Calculated properties

1. CsInP2S6 in Imm2: PBEsol (remark: doubtful) reciprocal of the direction-averaged inverse hole effective mass 0.920 m_0
2. InGa2AlO6 in R3, uniaxially strained by -0.75% along [1-100]: LDA me* 0.27 m_0
3. W in Im-3m: LDA B0 337 GPa; vs experimental value: bulk modulus 299 GPa (single crystal, from elastic constants)
4. RuCoSi2 in P4/mmm, at 12 GPa: LDA density of states within about 0.2 eV of the Fermi energy 0.434 states/eV per atom
5. AgGaSeTe, sheet, on the lattice of InGaSeTe: HSE06 (remark: doubtful: this k-mesh is coarse for a metal) workfunction 5.42 eV
6. K2TaNbO6 in Amm2, ε_biax = +1.5% in the (001) plane, all other strains zero: PBEsol computed minimum direct energy gap 1.788 eV
7. Sn3Si4Ge7 in R3m, ε_biax = +1.6% in the (0001) plane, all other strains zero: PBE E_strain 5.362 meV/atom, direction-averaged in-plane stress σip (positive for tension) 2.161 GPa
8. Lu2Ge2O5 in P-3m1, at 4 GPa: PBE0@PBE computed VBM–CBM gap 2.10 eV
9. In3AsSb2 in Imm2: PET-OMAD-S (machine-learned potential) minimum optical phonon frequency ω_min at the Γ point (imaginary modes negative) 43.08 cm^-1
10. Ni4W3MoO16 in C2: PBE+U magnetic moment per atom 0.00 μ_B/atom
11. 2H-WSe2 in P63/mmc: GFN1-xTB (tight binding) volume 18.9 Å³/atom; vs experimental value: volume 20.15 Å³/atom (diffraction)
12. NaMgSb in P4/nmm: AM05 shear modulus (VRH average) 16.07 GPa, VRH-averaged elastic modulus E 40.42 GPa, C11 63.70 GPa, C12 6.22 GPa, C13 14.90 GPa
13. Pt3NiGeSi3 in Pm, at 16 GPa: PET-OMat-S (machine-learned potential) volume 13.8 Å³/atom
14. AgInTe2 in R3m, (11-20) in-plane biaxial strain of -0.8%: AM05 volume 27.1 Å³/atom; vs experimental value: unstrained AgInTe2 (I-42d): volume 33.02 Å³/atom (diffraction)
15. BiSbSe2Te, 2D sheet: optB86b-vdW computed minimum direct energy gap 1.221 eV
16. Al2InBi3 in P6/mmm: PBEsol ΔEf 0.17 eV atom⁻¹
17. WMoS2Se2 in Pm, (001) in-plane biaxial strain of +3%: MACE-MPA-0+D3(BJ) (machine-learned potential) E_strain 25.20 meV/atom, direction-averaged in-plane stress σip (positive for tension) 6.673 GPa
18. InGa3O6 in Cm, -2% uniaxial strain along [100]: vdW-DF2 volume 12.6 Å³/atom
19. BaAl2HfO6 in P4/mmm, at a pressure of 2.5 GPa: PBE computed minimum direct energy gap 2.515 eV
20. Ge2Sc2Te5 in P-3m1: PET-OMat-S (machine-learned potential) (remark: without LO-TO splitting) highest Γ-point phonon frequency 238 cm^-1
21. Mg3CdZn4O8 in Pm: SevenNet-l3i5 (machine-learned potential) (remark: without LO-TO splitting) highest Γ-point phonon frequency 584 cm^-1
22. Fe2Co2Ni in R3m, (0001) in-plane biaxial strain of -4.5%: PBE magnetic moment per atom 1.60 μ_B/atom
23. Zn3SeTe2 in P3m1: PET-OMat-S (machine-learned potential) volume 27.6 Å³/atom
24. Al6Se5S in Cm: r²SCAN+D3(BJ) ΔEf -0.85 eV atom⁻¹
25. BiRuAl2O6 in R3: HSE06 computed VBM–CBM gap 0.00 eV
26. GaAlBN3 in P3m1, at a pressure of 6 GPa: PBE reciprocal of the direction-averaged inverse hole effective mass 0.683 m_0
27. Ag2SiTe3 in Cc: MACE-MPA-0 (machine-learned potential) (remark: without LO-TO splitting) highest Γ-point phonon frequency 324 cm^-1
28. hcp Mg, at a pressure of 3 GPa: r2SCAN computed VBM–CBM gap 0.00 eV; vs experimental value: Mg (hex, P63/mmc) at ambient pressure: band gap 0 eV (a metal, no gap)
29. Zn2SnSiO6 in R3: SevenNet-l3i5 (machine-learned potential) ΔEf -1.78 eV atom⁻¹
30. TiSe2, sheet: PBEsol mean nearest-neighbor separation 2.555 Å, thickness t measured between outermost atomic centres 3.233 Å, cell length a 3.428 Å, ⟨d⟩ from the Se site to its 3 NNs 2.555 Å
31. Ca2AlNbO6 in P4/mmm: PBE ΔEf -2.91 eV atom⁻¹
32. Hf5MoC4 in P-3m1, at a pressure of 8 GPa: PBEsol volume 13.7 Å³/atom